CdZnO2 (space group P3m1), +2.25% biaxial strain in the (0001) plane
functional: GGA-PBE
cell volume per atom: 14.8 A^3/atom

Cd3SeTe2 (space group Cm)
functional: MACE-MPA-0 (machine-learned potential)
cell volume per atom: 34.5 A^3/atom

MgS (space group P63mc)
functional: GGA-PBE
cell volume per atom: 23.1 A^3/atom
lab value: MgS (Fm-3m): volume 17.61 Å³/atom (diffraction)

cubic Pd (space group Fm-3m), (110) biaxial strain, ε = -2%
functional: GGA-PBE
cell volume per atom: 15.2 A^3/atom
lab value: unstrained Pd (Fm-3m): volume 14.71 Å³/atom (diffraction)

HfTi6C7 (space group R-3m), -4.5% biaxial strain in the (0001) plane
functional: PET-OMat-S (machine-learned potential)
cell volume per atom: 9.9 A^3/atom

Re2MoO9 (space group Cmmm)
functional: GGA-PBEsol
cell volume per atom: 14.6 A^3/atom

HfZrNb2O8 (space group Pm)
functional: GGA-PBE
cell volume per atom: 11.3 A^3/atom

FeCoP (space group Amm2)
functional: MACE-MPA-0 (machine-learned potential)
cell volume per atom: 10.8 A^3/atom